Calculated properties

Calculations on TlGaPAs (space group #160) with LDA yield a calculated electronic band gap of 0.00 eV. Calculations on an iodine-for-selenium substitution in Na3AsSe3 (space group #198) (1 in 12) with PBEsol0 (remark: doubtful) yield a calculated largest gap near EF of 2.037 eV. Calculations on Lu2O3 (space group R-3c) with PBEsol yield an elastic constant C44 of 75.26 GPa, a ν (Hill average) of 0.304, a longitudinal sound speed in the polycrystalline material of 5.126 km/s, a vt (polycrystal) of 2.718 km/s and a θD from the mean sound velocity of 380.5 K. In the lab, Lu2O3 (Ia-3) shows a Poisson's ratio of 0.287 (polycrystal, 95.7% dense, 293 K, sonic resonance). In the lab, Lu2O3 (Mn2O3 type, Ia-3) shows a longitudinal speed of sound of 5.073 km/s (polycrystal, 293 K, 96% dense, resonance), a transverse speed of sound of 2.772 km/s (polycrystal, 293 K, 96% dense, resonance) and a Debye temperature of 376.1 K (polycrystal, 293 K, from elastic constants, 96% dense). With PET-OMAD-S (machine-learned potential), we obtain for a molybdenum-for-tungsten substitution (site 2 of 2) in NbW2ReS8 (space group #25) (1 in 4) (remark: doubtful: it includes the strain energy of another functional's geometry) a ΔE_sub of -0.20 eV.